1. rhombohedral SrZnO2 [R-3m], -2% biaxial strain in the (10-10) plane: PBEsol atomic volume 18.1 Å³ per atom; vs expt.: unstrained SrZnO2 (Pnma): volume = 13.90 Å³/atom (diffraction)
2. CaAs2N4 [Cc]: PBEsol atomic volume 13.7 Å³ per atom